DFT results

formula; symmetry; system; theory; volume [Å³ per atom]; experiment
SnC (tin carbide); P3m1; -; PET-OMat-S (machine-learned potential); 16.9; -
Sr2Zr2O3Te3; Pmmm; -; DFT (PBE); 25.2; -
ordered Hf0.5Zr0.5Ni3; P-6m2; biaxially strained by -0.5% in the (10-10) plane; PET-OMat-S (machine-learned potential); 12.9; -
In2O (indium(I) oxide); Pn-3m; -; r2SCAN meta-GGA; 21.1; -
TiVO4; P-421m; biaxially strained by +1% in the (001) plane; DFT (PBEsol); 10.1; -
ZrGeSi4N8; Pm; -; r2SCAN meta-GGA; 11.8; -
AgCuS (silver copper sulfide); Pnma; +1% strain applied along the [010] axis; DFT (PBE); 18.6; unstrained AgCuS (Pmc21): volume 17.63 Å³/atom (120 K, diffraction)
Zr2InC MAX phase; -; biaxially strained by +1.5% in the (0001) plane; MACE-MPA-0 (machine-learned potential); 18.7; -
In3GaP4; P-43m; -1.2% biaxial strain in the (111) plane; DFT (PBE); 24.5; -
ordered TiVSi1.5Ge0.5; Pmm2; +1.5% strain applied along the [001] axis; PET-MAD-S 1.6 (machine-learned potential); 14.3; -
ZnAl2CGe; P3m1; -; DFT (PBE); 17.0; -
Ba2SrTi3O9; Pmm2; -; DFT (PBE); 13.1; -